Computed values

compound; symmetry; theory; result; experimental value
α-nickel molybdate; C2/m, #12; BLYP; largest local magnetic moment (spin contribution) 1.536 μB; ordered moment = 1.62 μB (for Ni, 1.5 K, neutron powder diffraction)
Bi2SO6; C2/c, #15; GGA-PBEsol; lowest Γ-point phonon frequency excluding acoustic modes (imaginary reported as negative) 61.78 cm^-1; -